## PtZnO3 in R-3
HSE06 results
computed Eg: 3.34 eV

## MnSbO3H in Cc
r²SCAN+U results
computed direct band gap: 2.52 eV

## TaK3S4 in Pnma
r²SCANh results
net spin moment: 0.00 μB/atom

## arsenic oxytrifluoride in Imm2
r²SCAN+D4 results
computed direct band gap: 3.53 eV

## Fe2CuNaTe4 in Cm
r2SCAN results
net spin moment: 0.00 μB/atom

## AlMg2LiTe4 in Pc
HSEsol results
computed Eg: 3.05 eV

## BeNaH3 in Pna21
r2SCAN results
ΔEf: -0.26 eV/atom

## NaNbSe2 in P63/mmc, compare: elements
PBE results
DFT-PBE atomic volume: 20.75 Å³/atom
GGA-PBE formation energy E_form: -1.021 eV/atom
measured: volume 20.10 Å³/atom (diffraction)